Calculated properties

InTlGeCl3I3 [R3m] ((0001)-plane biaxial strain: -3%, cell clamped out of plane) was studied in rev-vdW-DF2, where its mean distance to the nearest neighbour equals 2.725 Å, its shortest distance from Ge to its first shell of neighbours equals 2.333 Å and its longest distance from Ge to its first shell of neighbours equals 2.333 Å. Within DFT (PBEsol), A15 Cr$_{3}$Pt (optimized from Pm-3n) is found to have a volume of 12.3 Å³ per atom. When Cr3Pt (Pm-3n) is measured, the volume is 13.03 Å³/atom (diffraction). Within DFT (PBEsol), Mg3SeTe2 [Imm2] (+2.25% biaxial strain in the (010) plane, other dimensions held) is found to have an energy relative to the unstrained cell of 8.248 meV/atom and a mean in-plane stress, positive in tension of 1.857 GPa. MgCd5S6 [P31m] was studied in hybrid DFT (HSE06), where its calculated smallest direct gap equals 2.363 eV. Within DFT (PBE), ordered AlP$_{0.75}$As$_{0.25}$ [Amm2, orthorhombic] (remark: without LO-TO splitting) is found to have a highest zone-center phonon frequency of 417 cm⁻¹. Within PBE+U, Eu$_{10}$Ru$_{6}$Zn$_{3}$Al [R3, rhombohedral] is found to have a largest spin moment on one atom of 6.790 μB. Zr$_{10}$CrSb$_{5}$ [I422, tetragonal] (uniaxial strain ε = -1% along [110]) was studied in PET-OMAD-S (machine-learned potential), where its volume equals 20.9 Å³ per atom. Within DFT (PBEsol), SnSi$_{5}$Ge$_{6}$ [P3m1, trigonal] ((0001) in-plane biaxial strain of +3%, no out-of-plane cell relaxation) is found to have a mean distance to the nearest neighbour of 2.450 Å, a shortest distance from Sn to its first shell of neighbours of 2.579 Å and a longest distance from Sn to its first shell of neighbours of 2.665 Å.